Simulation summary

crystal	space group	case	experiment	theory	remark	result
CdSe	P42/mnm, tetragonal	+4.5% (100) biaxial strain, out-of-plane dimension fixed	-	HSE	doubtful: two programs disagree under PBEsol	energy difference ΔE with respect to the unstrained lattice 36.27 meV per atom
HfPd4Al3	R-3m, rhombohedral	-3% (0001) biaxial strain, out-of-plane dimension fixed	-	WC	-	density of states within about 0.2 eV of the Fermi energy 0.489 states/eV per atom
pyrite-type PbO2	Pa-3	-	-	AM05	-	Voigt–Reuss–Hill shear modulus 58.82 GPa; modulus of elasticity (Hill average) 155.5 GPa; second-order elastic constant C11 210.5 GPa; second-order elastic constant C12 113.4 GPa; second-order elastic constant C44 66.85 GPa; Poisson's ratio from the Hill-averaged bulk and shear moduli 0.322
C8H6Cl2N2	Pca21, orthorhombic	-	volume 11.31 Å³/atom (293 K, diffraction)	HSE06+D3	-	volume per atom 11.5 A^3/atom